Within DFT (LDA), Mg3Y3IrPt2 in P31m is found to have a density of states within about 0.4 eV of the Fermi level of 0.664 states/eV per atom.
Within DFT-PBEsol, the (11-20) surface of Ge4C in R-3m (7.4 Å film) is found to have a density of states within about 0.2 eV of the Fermi level of 0.348 states/eV per atom.
The (0001) facet of rhombohedral Ni3Au2In2 in #166 (20.0 Å thick layer) was studied in hybrid DFT (HSE06), where its density of states within about 0.2 eV of the Fermi level equals 0.359 states/eV per atom.
When undoped SnS1.6Se0.4 (alloy, P-3m1) is measured, the band gap is 1.9 eV (300 K, piezoreflectance). Within HSE06+D3(BJ), a neutral Se-on-S antisite (site 1 of 4) in Sn5S8Se2 in P-3m1 (45-atom cell) is found to have a computed widest gap near the Fermi level of 1.531 eV and a computed gap between filled and empty levels of 1.531 eV.
Ta2ReS5Se in Cm was studied in r2SCAN+rVV10 (remark: doubtful: it includes the strain energy of another functional's geometry), where its formation energy equals -1.09 eV/atom.
The (100) facet of orthorhombic FrNa2P in #59 (5.0 Å thick layer) was studied in DFT-PBEsol, where its computed band gap equals 0.21 eV.
Within PET-OMat-S (machine-learned potential), V2MoGe2 in P4/mbm is found to have a volume of 14.6 Å³/atom.
A neutral Co vacancy (next to 4 Ag, 6 Co and 2 Ni) in Co4Ni3Ag in P2/m (32-atom cell) was studied in DFT-PBEsol, where its density of states within about 0.4 eV of the Fermi level equals 1.161 states/eV per atom, its spin polarisation near the Fermi level equals -70.34 %, its net spin moment of the cell equals 33.14 μB and its largest spin moment on one atom equals 1.777 μB.
The (11-20) surface of Pb2SeTe in R3m (4.3 Å film) was studied in PET-OMAD-S (machine-learned potential), where its surface energy equals 0.28 J/m2.
The point defect Se_P (next to 1 B) in monoclinic GaBPSb in #8 (on 1 of 6 sublattice sites) was studied in DFT-PBEsol, where its substitution energy equals 0.94 eV.
Within hybrid DFT (HSE06), the (110) surface of Ta3Ni2 in I4/mmm (8.9 Å film) is found to have a density of states within about 0.2 eV of the Fermi level of 0.698 states/eV per atom.
monoclinic SrYLuF8 in #5 was studied in DFT (r2SCAN), where its formation energy equals -4.41 eV/atom.
The (100) surface of ScNbSi in P4/nmm (9.6 Å film) was studied in DFT (LDA), where its work function equals 3.92 eV.
Within DFT (r2SCAN), YLuInSc3Pd6 in Imm2 is found to have a bulk modulus of 114 GPa.
The (100) surface of In2AlNAs2 in I-4m2 (5.9 Å film) was studied in hybrid DFT (HSE06), where its computed smallest direct gap equals 0.596 eV.
orthorhombic Cr4FeAl6 in #71 was studied in PBEsol+DMFT (remark: not the ground state), where its largest lasting moment of a d shell in the paramagnet equals 2.549 μB and its largest instantaneous moment of a d shell equals 3.041 μB.
Within r2SCAN+D3(BJ)-ATM, monoclinic Hf6NbC4N3 in #8 is found to have a density of states within about 0.4 eV of the Fermi level of 0.200 states/eV per atom.
Within r2SCAN+rVV10, the neutral point defect O_i in cubic Ti2FeIr in #225 (supercell of 32 atoms) is found to have a density of states within about 0.4 eV of the Fermi level of 0.523 states/eV per atom, a spin polarisation near the Fermi level of 30.78 %, a net spin moment of the cell of 7.418 μB and a largest spin moment on one atom of 1.990 μB.
tetragonal SrPd4Si2 in #136 was studied in DFT (LDA), where its density of states within about 0.4 eV of the Fermi level equals 0.464 states/eV per atom.
Within DFT (r2SCAN), the (10-11) facet of rhombohedral Y4Pd2Ag in #166 (12.6 Å thick layer) is found to have a surface energy of 1.12 J/m2.
Within DFT-PBEsol, the (001) surface of SnF3 in Fm-3m (4.3 Å film) is found to have a surface energy of 0.25 J/m2.
trigonal RbInMo2O8 in #164 was studied in HISS, where its computed widest gap near the Fermi level equals 6.481 eV and its computed gap between filled and empty levels equals 6.481 eV.
monoclinic CaRu2S5O in #8 was studied in DFT (LDA) (remark: doubtful: it includes the strain energy of another functional's geometry), where its formation energy equals -1.03 eV/atom.
orthorhombic Ti8SiGeC4S2 in #44 was studied in DFT-PBEsol, where its density of states within about 0.4 eV of the Fermi level equals 0.348 states/eV per atom and its energy of mixing from Ti4SiC2S and Ti4GeC2S in the P-6m2 structure equals 0.834 meV/atom.
The (100) facet of monoclinic Pd8AuSn2 in #12 (13.3 Å thick layer) was studied in DFT (r2SCAN), where its computed band gap equals 0.00 eV.
A neutral Pt vacancy (4-fold site) in Ca2RhPt3Sn4 in P-4m2 (30-atom cell) was studied in rev-vdW-DF2, where its density of states within about 0.4 eV of the Fermi level equals 0.474 states/eV per atom.
Experimentally, Bi2WO6 (Aea2) has a = 5.461 Å (nanostructure, powder XRD, on the paper's own axes). Experimentally, Bi2WO6 (Pca21) has a density of 9.5 g/cm³. orthorhombic Bi2WO6 in #41 was studied in DFT (r2SCAN), where its lattice constant a equals 5.492 Å, its lattice constant b equals 16.61 Å, its lattice constant c equals 5.510 Å, its density equals 9.222 g/cm³, its mean distance to the nearest neighbour equals 1.991 Å and its mean distance from W to its 4 nearest neighbours equals 1.843 Å.
W3Te4 in R-3 was studied in PET-OMat-S (machine-learned potential), where its bulk modulus equals 43 GPa.
Within DD-r2SCANH, trigonal Hf3SnS4Se4 in #156 is found to have a computed widest gap near the Fermi level of 1.432 eV and a computed gap between filled and empty levels of 1.432 eV.
trigonal SnGe14Si in #156 was studied in PET-OMAD-S (machine-learned potential), where its bulk modulus equals 60 GPa.
LiPoSeS in F222 was studied in DFT-PBEsol, where its volume equals 23.0 Å³/atom.
Within DFT (r2SCAN), orthorhombic SrPb2F6 in #71 is found to have a mean electron effective mass of 0.76 m_e.